crystal & space group & case & theory & remark & result & measured \\
\hline
Ba$_{2}$TiOF$_{6}$ & Cc & uniaxial [010] strain of -1.5% & PBEsol & - & a-axis length 11.43 angstrom; b 9.129 angstrom; c 7.215 angstrom; ρ 4.965 g/cm³; ⟨d$_{NN}$⟩ 2.152 angstrom; shortest bond length from Ti to its first coordination sphere 1.742 angstrom & Ba2TiOF6 (Cc): a = 11.446, b = 9.304, c = 7.252 Å (diffraction structure refinement, on the paper's own axes) \\
0D Cs$_{4}$PbI$_{6}$ & - & - & PBE & - & a-axis length 14.92 angstrom; c 18.62 angstrom; ρ 4.163 g/cm³; ⟨d$_{NN}$⟩ 3.521 angstrom & a = 14.528, c = 18.313 Å \\
Sc$_{2}$GaAl$_{2}$Sb$_{5}$ & Imm2 & - & PBEsol & - & formation energy -0.19 eV per atom & - \\
NaFeBr$_{4}$ & P4/mmm & - & PBEsol & - & maximum atom-resolved spin moment 3.477 μB & - \\
Mg10GeBi & C2 & at 4.5 GPa & PBE & - & atomic volume 20.9 Å3/atom & - \\
B2 RuAl & Pm-3m & - & PET-OMat-S (machine-learned potential) & - & atomic volume 13.6 Å3/atom & volume 13.39 Å³/atom (diffraction) \\
Na$_{2}$HPO$_{4}$ & P2$_{1}$ & uniaxial [010] strain of +0.5% & HSE06@PBE & - & calculated band gap E$_{g}$ 6.82 eV & - \\
Ba2PbHf3O9 & P4/mmm & at 4 GPa & mBJ & - & calculated band gap E$_{g}$ 4.62 eV & - \\
wurtzite H$_{4}$NF & - & - & PET-MAD-S 1.6 (machine-learned potential) & - & atomic volume 10.0 Å3/atom & volume 10.17 Å³/atom (diffraction) \\
Sr$_{4}$MoFe$_{3}$O$_{12}$ & P4/mmm & - & PBE & doubtful: it includes the strain energy of another functional's geometry & formation energy -2.16 eV per atom & - \\
Pd$_{3}$ZnO$_{4}$ & Pm-3n & - & PBE & without LO-TO splitting & highest optical phonon frequency at Γ 583 cm-1 & - \\
AlB$_{7}$N$_{8}$ & Cm & 1 GPa & r2SCAN+D3(BJ) & - & maximum distance from B to its first-shell neighbors 1.510 angstrom; volume strain ε$_{V}$ -2.988 % & - \\
W$_{3}$Re & Immm & uniaxial [010] strain of -0.8% & PBEsol & - & atomic volume 15.4 Å3/atom & - \\
TiNbRu4Al2 & P4/mmm & +2% biaxial strain in the (001) plane & r2SCAN & - & atomic volume 14.6 Å3/atom & - \\
trigonal Te & P3$_{2}$21 & uniaxial [0001] strain of +2.4% & PET-MAD-S 1.6 (machine-learned potential) & - & atomic volume 36.3 Å3/atom & unstrained Te (P3121): volume 34.00 Å³/atom (diffraction) \\
MoReS4 & - & sheet & r2SCAN+rVV10 & doubtful: it includes the strain energy of another functional's geometry & formation energy -0.66 eV per atom & - \\